Computed values

According to GGA-PBEsol, the neutral In self-interstitial (In_i) in Ag2 In3 (No. 164) (simulation box of 30 atoms) (remark: doubtful: the cells may differ in a second way, such as a distortion that only some of them made, so their differences needn't come from the stated change) has a DOS within ~0.4 eV of EF of 0.342 states/eV per atom.
At the r²SCAN level, rhombohedral Cr2Se3 (R-3) shows a DOS within ~0.4 eV of EF of 0.151 states/eV per atom, a spin polarization around the Fermi energy of 90.54 % and a maximum local spin moment of 3.240 Bohr magnetons. Measurements on it find an ordered moment of 2.6 μB (for Cr, 6.5 K, quoted from the magnetic structure study of Adachi et al.).
According to GGA-PBEsol, Mo1 N2 Ta1 (No. 174) has a DOS within ~0.4 eV of EF of 0.494 states/eV per atom, a G_Hill of 116.5 GPa, an E_VRH of 311.6 GPa, an elastic stiffness constant C11 of 445.4 GPa, an elastic stiffness constant C12 of 278.9 GPa and an elastic stiffness constant C13 of 208.2 GPa.
According to GGA-PBE, fcc Ca (No. 225) has a DOS within ~0.4 eV of EF of 1.180 states/eV per atom, a Drude ħω_p (rms average over x, y and z) of 4.243 eV and a ρ0λ averaged over transport directions of 12.07 10⁻¹⁶ Ω m².
According to GGA-PBEsol, the neutral Ge vacancy (V_Ge) (site 2 of 6) in C1 Ge6 Si5 (No. 156) (simulation box of 36 atoms) has a DOS within ~0.4 eV of EF of 0.195 states/eV per atom.
According to GGA-PBE, the neutral N vacancy (V_N) (site 3 of 3) in C1 Hf1 N3 Ti3 (No. 160) (simulation box of 32 atoms) has a DOS within ~0.4 eV of EF of 0.377 states/eV per atom.
At the GGA-PBEsol level, a neutral H interstitial in fcc Ir (Fm-3m) (36-atom cell) shows a DOS within ~0.4 eV of EF of 0.926 states/eV per atom.
At the GGA-PBE level, Ca3 La3 Pb2 (No. 166) shows a DOS within ~0.4 eV of EF of 0.855 states/eV per atom.
According to LDA, Mn2 P1 (No. 189) has a DOS within ~0.4 eV of EF of 1.017 states/eV per atom, a spin polarization around the Fermi energy of 18.01 % and a maximum local spin moment of 2.474 Bohr magnetons. Experiment gives it an ordered moment of 0.02 μB (hexagonal, for Mn, 4.2 K, Mn I site).
At the GGA-PBE level, neutral C in an interstitial position (C_i) in N4 Nb1 Ta1 Zr2 (No. 187) (simulation box of 32 atoms) shows a DOS within ~0.4 eV of EF of 0.346 states/eV per atom.
According to GGA-PBE, Pd2 Sb2 Se1 Te1 (No. 4) has a DOS within ~0.4 eV of EF of 0.427 states/eV per atom.
At the GGA-PBE level, C3 Ge3 Si5 Sn1 (No. 1) shows a DOS within ~0.4 eV of EF of 0.132 states/eV per atom.
According to RPBE, a neutral Si-on-Pb antisite (next to 1 Si) in a sheet of Pb3SiC2 (24-atom cell) has a DOS within ~0.4 eV of EF of 0.351 states/eV per atom.
According to LDA, N4 Th3 Y1 (No. 221) has a DOS within ~0.4 eV of EF of 0.367 states/eV per atom.
According to optB88-vdW, the neutral Zn vacancy (V_Zn) in As2 Sn1 Zn1 (No. 160) (simulation box of 28 atoms) has a DOS within ~0.4 eV of EF of 0.214 states/eV per atom.
According to SCAN, C1 Cd1 Sc3 (No. 221) (remark: doubtful) has a DOS within ~0.4 eV of EF of 0.773 states/eV per atom.